Simulation summary

We ran DFT (r2SCAN) on LiGdPb6 [P63/mmc] and found that its atomic volume is 28.5 Å^3/atom.
We ran optB86b-vdW on Pa₂Ti [#164] and found that its atomic volume is 22.3 Å^3/atom.
We ran hybrid DFT (HSE06) on AuGaHf [#216] and found that its magnetic moment per atom is 0.00 μ_B/atom.
When Br₆ILaSn₂ [#4] is calculated with r2SCAN+rVV10, the ρ is 5.02 g/cm³, the formation energy ΔE_cp relative to the most competing phases is 41 meV atom⁻¹ and the crystal binding energy relative to isolated atoms is 3.49 eV/atom.
When K₃NiO₅Se [#2] is calculated with r2SCAN+U, the magnetic moment per atom is 0.00 μ_B/atom.
We ran DFT (PBE) on monoclinic iron(III) hydroxide sulfate and found that its calculated minimum direct energy gap is 0.84 eV.
When MgAl2Te4 [I-42m] is calculated with HSEsol, the magnetic moment per atom is 0.00 μ_B/atom.
When In₂NaO₄Rb [#10] is calculated with DFT (r2SCAN), the magnetic moment per atom is 0.00 μ_B/atom.
When Sn₃Ti₂Zr₃ [#193] is calculated with DFT (r2SCAN), the magnetic moment per atom is 0.00 μ_B/atom.
We ran DFT (r2SCAN) on Cr₄O₉Sr₅ [#71] and found that its magnetisation μ_0M is 0.00 T and its energy gain of the FM state over the most stable alternative spin configuration is -312 meV per magnetic atom.
When InPt₂Y [#194] is calculated with hybrid DFT (HSE06), the magnetic moment per atom is 0.00 μ_B/atom.
We ran r2SCAN+U on Ba₂MoO₆Os [#225] and found that its compression modulus is 171 GPa.
We ran r2SCAN+D4 on bismuth oxyselenide (Bi₂O₂Se) [#164] and found that its magnetic moment per atom is 0.00 μ_B/atom.
When Co(SCN)2 (C2/m) is measured, the formation enthalpy is 101 kJ/mol, or 0.15 eV/atom (298 K). When Co(SCN)2 [P-1] is calculated with r2SCAN+rVV10, the E_f is 0.13 eV/atom.
We ran r2SCAN+rVV10 on CuKSe₃Th [#63] and found that its atomic volume is 27.1 Å^3/atom.
When Cl₃F₃Mo₂ [#63] is calculated with r2SCAN+rVV10, the E_f is -1.92 eV/atom.
When Cs₅CuSe₃ [#194] is calculated with DFT (PBE), the atomic volume is 49.2 Å^3/atom.
We ran DFT (r2SCAN) on AsNiSc [#189] and found that its shear modulus μ is 70 GPa and its E-modulus is 179 GPa.
Experiment gives Al4C4Si (P63mc) a volume of 11.20 Å³/atom (298 K, diffraction). We ran RPBE on Al₄C₄Si [#186] (compare: mixture) and found that its V_RPBE is 11.60 Å^3/atom and its RPBE formation energy is -0.037 eV/atom.
We ran an optimally tuned hybrid with spin-orbit coupling on Mg3TeSe2 [R3m] and found that its calculated band gap is 3.34 eV.
When beryllium polyphosphate (BeP₂O₆) [#5] is calculated with PBE0, the E_f is -2.42 eV/atom.
When KNa₂Sb [#225] (compare: mixture) is calculated with DFT (PBEsol), the volume V from the PBE functional revised for solids (PBEsol) is 28.37 Å^3/atom and the PBEsol formation enthalpy ΔH_f at 0 K is -0.443 eV/atom.
We ran DFT (r2SCAN) on Ti2TcSn [Fm-3m] and found that its E_f is -0.31 eV/atom.
We ran r2SCAN+rVV10 on LiN₂Nb [#11] and found that its ρ is 5.11 g/cm³ and its crystal binding energy relative to isolated atoms is 5.65 eV/atom.
When AlNiO₂ [#194] is calculated with DFT (r2SCAN), the ρ is 5.03 g/cm³, the formation energy ΔE_cp relative to the most competing phases is 124 meV atom⁻¹, the crystal binding energy relative to isolated atoms is 5.72 eV/atom and the density of states at the Fermi level is 0.21 per eV per atom.
We ran DD-RSH-CAM on potassium tetrahydroaluminate (KAlH₄) [#15] and found that its calculated difference between the lowest direct and fundamental band gaps (E_dir − E_g) in DD-RSH-CAM is 0.24 eV.
When BeMg₂P₂ [#122] is calculated with hybrid DFT (HSE06), the magnetic moment per atom is 0.00 μ_B/atom.
We ran DFT (r2SCAN) on Cl₂IK₂ [#87] and found that its ρ is 2.63 g/cm³, its formation energy ΔE_cp relative to the most competing phases is 77 meV atom⁻¹ and its crystal binding energy relative to isolated atoms is 2.82 eV/atom.
When Bi₃Cl₄GdO₄ [#25] is calculated with r2SCAN+D3, the E_f is -1.98 eV/atom.
When CoSi₃Th [#107] is calculated with DFT (r2SCAN), the magnetic moment per atom is 0.00 μ_B/atom.
When Mn2Mo2O7F2 [Imm2] is calculated with r2SCAN+U+rVV10, the atomic volume is 13.4 Å^3/atom.
We ran r2SCAN+rVV10 on CsCu₃Te₂ [#12] and found that its calculated band gap is 0.54 eV.